DFT results

Compound  Space group  System  experiment  Method  Remark  Result
rutile vanadium dioxide  P4₂/mnm, no. 136  -  a = 4.54 Å (rutile, X-ray diffraction), density 4.65 g/cm³ (tetragonal, theoretical density)  r2SCAN meta-GGA  -  unit-cell parameter a 4.545 Å; c-axis length 2.836 Å; D_calc 4.702 g/cc; mean nearest-neighbor separation 1.913 Å; average distance from V to its 6 nearest neighbors 1.919 Å
YIr₂O₆  -  (112̄0) surface slab, about 10 Å thick (on the ordered crystal's own axes)  -  DFT (PBEsol)  not the ground state  unit-cell parameter a 4.751 Å; b 8.988 Å; mean nearest-neighbor separation 1.965 Å; thickness t measured between outermost atomic centres 9.587 Å
monoclinic Ga2S3  Cc  Be substituting for Ga (site 2 of 2), 1 in 12  -  r2SCAN meta-GGA  -  unit-cell parameter a 11.21 Å; b 6.386 Å; c-axis length 6.954 Å; average bond length at the dopant site (4 nearest neighbors) 2.138 Å; change in cell volume per atom -2.374 %
hexagonal ThCd₂  P6/mmm, no. 191  substitutional indium on the cadmium site, 16.7% In  -  r2SCAN meta-GGA  -  unit-cell parameter a 5.032 Å; c-axis length 3.533 Å; average bond length at the dopant site (3 nearest neighbors) 2.928 Å; change in cell volume per atom 1.579 %
δ-MoN  P63mc  Al substituting for Mo (site 1 of 2), 1 in 16  -  r2SCAN meta-GGA  -  unit-cell parameter a 5.740 Å; c-axis length 5.598 Å; change in cell volume per atom -0.624 %
Sc4Te4Se  C2/m  I substituting for Te (5-fold site), 1 in 12  -  r2SCAN meta-GGA  -  unit-cell parameter a 13.61 Å; b 4.067 Å; c-axis length 10.02 Å; average bond length at the dopant site (5 nearest neighbors) 3.102 Å; change in cell volume per atom 0.503 %
Na2NiO2  Cmc21  -  a = 2.82, b = 10.14, c = 8.28 Å (diffraction, on the paper's own axes)  r2SCAN meta-GGA  -  unit-cell parameter a 2.806 Å; b 10.01 Å; c-axis length 8.277 Å
LaZnSbS  R-3m  -  -  r2SCAN meta-GGA  -  unit-cell parameter a 4.607 Å; c-axis length 35.26 Å
rhombohedral HfZn₃Ga₃  R3̄m, no. 166  substitutional nickel on the zinc site, 8.33% Ni  -  r2SCAN meta-GGA  -  unit-cell parameter a 5.504 Å; c-axis length 14.07 Å; average bond length at the dopant site (10 nearest neighbors) 2.694 Å; change in cell volume per atom -0.727 %
VCo3Si5  I-4m2  Ni substituting for Co (next to 8 Si), 1 in 12  -  r2SCAN meta-GGA  -  unit-cell parameter a 3.766 Å; c-axis length 16.21 Å; average bond length at the dopant site (8 nearest neighbors) 2.342 Å; change in cell volume per atom 0.180 %
hexagonal CaRh₆As₄  P6̄m2, no. 187  substitutional zinc on the arsenic site (9-fold site), 1 in 12  -  r2SCAN meta-GGA  -  unit-cell parameter a 7.226 Å; c-axis length 3.766 Å; average bond length at the dopant site (9 nearest neighbors) 2.553 Å; change in cell volume per atom -0.249 %
monoclinic Hf₃N₄ (hafnium(IV) nitride)  C2/m, no. 12  -  Hf3N4 (cubic (c-Hf3N4), I-43d): density 13.06 g/cm³  HSE06 hybrid DFT  -  unit-cell parameter a 10.59 Å; b 3.202 Å; c-axis length 5.635 Å; D_calc 10.68 g/cc; mean nearest-neighbor separation 2.150 Å; conventional unit-cell parameter β 105.6 degrees
tetragonal Rb₂PtBr₂I₄  I4/mmm, no. 139  substitutional selenium on the bromine site, 1 in 8  -  r2SCAN meta-GGA  -  unit-cell parameter a 7.954 Å; c-axis length 10.84 Å; mean shortest interatomic distance from the doping site 2.436 Å; change in cell volume per atom -0.502 %
tetragonal La₂FeIn₈  P4/mmm, no. 123  -  -  r2SCAN meta-GGA  not the ground state  unit-cell parameter a 4.740 Å; c-axis length 12.43 Å
monoclinic Tl₂ZrBr₆  C2/m, no. 12  substitutional cadmium on the thallium site, 1 in 8  -  r2SCAN meta-GGA  -  unit-cell parameter a 12.96 Å; b 7.494 Å; c-axis length 7.662 Å; average bond length at the dopant site (5 nearest neighbors) 3.107 Å; change in cell volume per atom 0.015 %
Y3PtAu2In3  P-62m  -  -  r2SCAN meta-GGA  -  unit-cell parameter a 7.733 Å; c-axis length 3.890 Å; D_calc 9.893 g/cc; mean nearest-neighbor separation 2.903 Å; separation of the closest pair of atoms 2.779 Å
hexagonal CaVB₄  P6/mmm, no. 191  -  -  r2SCAN meta-GGA  -  unit-cell parameter a 3.042 Å; c-axis length 7.240 Å
cubic TiAuZn₂  Fm3̄m, no. 225  -  -  r2SCAN meta-GGA  -  unit-cell parameter a 6.231 Å
hexagonal Mg₂LaZnP₃  P6₃/mmc, no. 194  -  -  HSE06 hybrid DFT  -  unit-cell parameter a 4.138 Å; c-axis length 21.46 Å
cubic ZrNiCu₄  F4̄3m, no. 216  -  -  r2SCAN meta-GGA  -  unit-cell parameter a 6.776 Å
tetragonal GaSiTe₄  I4̄, no. 82  substitutional germanium on the gallium site, 1 in 8  -  r2SCAN meta-GGA  -  unit-cell parameter a 6.070 Å; c-axis length 10.70 Å; average bond length at the dopant site (4 nearest neighbors) 2.615 Å; change in cell volume per atom 0.843 %
Mn2Co5Ni  I4/mmm  V substituting for Mn, 1 in 8  -  r2SCAN meta-GGA  doubtful  unit-cell parameter a 4.979 Å; c-axis length 7.406 Å; average bond length at the dopant site (12 nearest neighbors) 2.517 Å; change in cell volume per atom -0.798 %
hexagonal Th₅Pb₄  P6₃/mcm, no. 193  substitutional tin on the lead site (8-fold site), 1 in 16  -  r2SCAN meta-GGA  -  unit-cell parameter a 9.823 Å; c-axis length 6.645 Å; average bond length at the dopant site (8 nearest neighbors) 3.214 Å; change in cell volume per atom -0.211 %
CaTaPd6  P4/mmm  In substituting for Pd (next to 4 Ca and 8 Pd), 1 in 24  -  r2SCAN meta-GGA  -  unit-cell parameter a 4.042 Å; c-axis length 7.930 Å; average bond length at the dopant site (12 nearest neighbors) 2.947 Å; change in cell volume per atom 0.726 %